## W3Ag (space group Immm)
EAM (force field) results
remark: doubtful: it relaxed to a cell whose proportions differ from the given one's by over 8%; without LO-TO splitting
highest-frequency Γ mode without LO–TO splitting: 227 cm^-1

## germanium disulphide (space group Fdd2, no. 43), +0.8% uniaxial strain along [010]
PET-OMAD-S (machine-learned potential) results
remark: without LO-TO splitting
highest-frequency Γ mode without LO–TO splitting: 423 cm^-1

## GeCu2O4 (space group Fddd, no. 70), +2% biaxial strain in the (110) plane
CHGNet 0.3.0 (machine-learned potential) results
remark: without LO-TO splitting
highest-frequency Γ mode without LO–TO splitting: 654 cm^-1

## KLaBaF6 (space group P3, no. 143)
PET-MAD-S 1.6 (machine-learned potential) results
remark: doubtful; without LO-TO splitting
highest-frequency Γ mode without LO–TO splitting: 399 cm^-1

## Hf3SnO8 (space group I-42m), +2.4% biaxial strain in the (001) plane
DFT (PBEsol) results
remark: without LO-TO splitting
highest-frequency Γ mode without LO–TO splitting: 664 cm^-1

## CdGaSbTe (space group R3m)
PET-MAD-S 1.6 (machine-learned potential) results
remark: without LO-TO splitting
highest-frequency Γ mode without LO–TO splitting: 202 cm^-1

## KAlSeTe (space group I212121, no. 24)
DFT (PBEsol) results
remark: without LO-TO splitting
highest-frequency Γ mode without LO–TO splitting: 370 cm^-1

## magnesium selenide (space group P42/mnm, no. 136)
DFT (PBEsol) results
remark: without LO-TO splitting
highest-frequency Γ mode without LO–TO splitting: 309 cm^-1

## SrAuSi (space group P63/mmc, no. 194)
PET-OMat-S (machine-learned potential) results
remark: without LO-TO splitting
highest-frequency Γ mode without LO–TO splitting: 280 cm^-1

## Mg2Si (space group Fm-3m), +2.4% uniaxial strain along [001], other dimensions held
PET-OMAD-S (machine-learned potential) results
remark: without LO-TO splitting
highest-frequency Γ mode without LO–TO splitting: 266 cm^-1
expt.: unstrained Mg2Si (Fm-3m): highest zone-centre phonon = 267 cm⁻¹ (at 300 K)

## Rh2PtAl3 (space group P4/mmm)
DFT (PBEsol) results
remark: without LO-TO splitting
highest-frequency Γ mode without LO–TO splitting: 357 cm^-1

## LiRuF6 (space group R-3, no. 148)
DFT (r2SCAN) results
remark: without LO-TO splitting
highest-frequency Γ mode without LO–TO splitting: 663 cm^-1

## SrCa2SSe2 (space group Immm, no. 71), -1.2% biaxial strain in the (001) plane
DFT (PBEsol) results
remark: without LO-TO splitting
highest-frequency Γ mode without LO–TO splitting: 239 cm^-1

## Mg2In3AlO8 (space group R-3m, no. 166)
PET-OMAD-S (machine-learned potential) results
remark: without LO-TO splitting
highest-frequency Γ mode without LO–TO splitting: 614 cm^-1

## RuNO2F6 (space group Cmmm, no. 65), at 6 GPa
DFT-LDA results
remark: without LO-TO splitting
highest-frequency Γ mode without LO–TO splitting: 2412 cm^-1

## Co2AlSi2 (space group P-3m1, no. 164), +0.75% biaxial strain in the (10-10) plane
hybrid DFT (HSE06) results
remark: without LO-TO splitting
highest-frequency Γ mode without LO–TO splitting: 425 cm^-1

## Li4NI (space group R-3m, no. 166), on the lattice of Li4NBr
DFT (PBEsol) results
remark: without LO-TO splitting
highest-frequency Γ mode without LO–TO splitting: 740 cm^-1

## Ru3Pt (space group Pm-3m, no. 221), on the lattice of Fe3Pt
hybrid DFT (HSE06) results
remark: without LO-TO splitting
highest-frequency Γ mode without LO–TO splitting: 200 cm^-1

## Ag2CdGeTe2Se2 (space group C2, no. 5), +1.5% biaxial strain in the (100) plane, other dimensions held
DFT (r2SCAN) results
remark: without LO-TO splitting
highest-frequency Γ mode without LO–TO splitting: 243 cm^-1

## TaCo2In (space group Fm-3m), on the lattice of TaRu2In
DFT (PBEsol) results
remark: without LO-TO splitting
highest-frequency Γ mode without LO–TO splitting: 173 cm^-1

## In4NP2As (space group P3m1, no. 156)
DFT (r2SCAN) results
remark: without LO-TO splitting
highest-frequency Γ mode without LO–TO splitting: 512 cm^-1

## Eu2Co4AsP3 (space group Amm2, no. 38)
PET-OMat-S (machine-learned potential) results
remark: doubtful: it relaxed to a cell whose proportions differ from the given one's by over 8%; without LO-TO splitting
highest-frequency Γ mode without LO–TO splitting: 363 cm^-1

## NaLaIn2Cl6 (space group R3)
DFT (PBEsol) results
remark: without LO-TO splitting
highest-frequency Γ mode without LO–TO splitting: 251 cm^-1

## Zn2SiGeSe6 (space group R3, no. 146), -1.5% uniaxial strain along [0001]
HSE06+D3(BJ) results
remark: without LO-TO splitting
highest-frequency Γ mode without LO–TO splitting: 382 cm^-1

## Y2CuGa3 (space group Cm, no. 8)
PET-OMAD-S (machine-learned potential) results
remark: without LO-TO splitting
highest-frequency Γ mode without LO–TO splitting: 222 cm^-1

## CuSnP2 (space group I-42d, no. 122)
PET-MAD-S 1.6 (machine-learned potential) results
remark: without LO-TO splitting
highest-frequency Γ mode without LO–TO splitting: 330 cm^-1

## FeCoNi2 (space group P4/mmm, no. 123), +2% biaxial strain in the (001) plane
MEAM (force field) results
remark: without LO-TO splitting
highest-frequency Γ mode without LO–TO splitting: 290 cm^-1

## La2Ge2Se (space group R-3m), at 6 GPa
PET-OMAD-S (machine-learned potential) results
remark: without LO-TO splitting
highest-frequency Γ mode without LO–TO splitting: 229 cm^-1

## Ba2ZnSeO6 (space group Fm-3m), +2.4% biaxial strain in the (001) plane, other dimensions held
DFT (PBEsol) results
remark: without LO-TO splitting
highest-frequency Γ mode without LO–TO splitting: 577 cm^-1

## Cu2VS4 (space group P-42m, no. 111), +1.6% biaxial strain in the (001) plane
r2SCAN+D3(BJ) results
remark: without LO-TO splitting
highest-frequency Γ mode without LO–TO splitting: 466 cm^-1

## barium monoselenide (space group P63/mmc, no. 194)
DFT (PBEsol) results
remark: without LO-TO splitting
highest-frequency Γ mode without LO–TO splitting: 151 cm^-1
expt.: BaSe (Fm-3m): highest zone-centre phonon = 100 cm⁻¹ (infrared reflection TO mode)

## NbRh5 (space group Cmmm), +1.2% biaxial strain in the (001) plane
DFT (r2SCAN) results
remark: without LO-TO splitting
highest-frequency Γ mode without LO–TO splitting: 242 cm^-1